{"compound": "ordered Cd0.5Zn0.5Te", "space_group": "P3m1", "method": "HSE06@PBE", "computed electronic band gap [eV]": 1.45}
{"compound": "MnCo2Ir2ZnGa2", "space_group": "P4mm", "method": "HSE06 hybrid DFT", "computed electronic band gap [eV]": 0.00}
{"compound": "CsMg4SbAs2", "space_group": "P4/mmm", "method": "CAM-B3LYP", "computed electronic band gap [eV]": 4.20}
{"compound": "C3Se8", "space_group": "P-1", "method": "HSE06+D3", "computed electronic band gap [eV]": 1.95}
{"compound": "Sn3Ge12Pb", "space_group": "P3m1", "method": "optPBE-vdW", "computed electronic band gap [eV]": 0.00}
{"compound": "CoSbSe4", "space_group": "C2/m", "method": "HSEsol", "computed electronic band gap [eV]": 0.00}
{"compound": "ordered Hf2Pt2Al0.5In0.5Sb", "space_group": "I-4", "method": "r2SCAN meta-GGA", "computed electronic band gap [eV]": 1.07}
{"compound": "Ta3MoN2", "space_group": "P-3m1", "system": "25% unlike-species pairs, P-3m1 ordering", "method": "r2SCAN meta-GGA", "computed electronic band gap [eV]": 0.00}
{"compound": "hexagonal gallium telluride", "system": "pressure: 6 GPa", "method": "TASK", "computed electronic band gap [eV]": 0.42, "observed": "GaTe (P63/mmc): smallest direct gap 1.45 eV (film, optical transmission)"}
{"compound": "CrIn12", "space_group": "Im-3", "method": "HSE06 hybrid DFT", "remark": "not the ground state", "computed electronic band gap [eV]": 0.00}
{"compound": "C16H8N2", "space_group": "P-1", "system": "pressure: 0.5 GPa", "method": "r2SCANh", "computed electronic band gap [eV]": 2.08}
{"compound": "CO2", "space_group": "P42/mnm", "system": "started as P41212", "method": "B1WC", "computed electronic band gap [eV]": 8.29}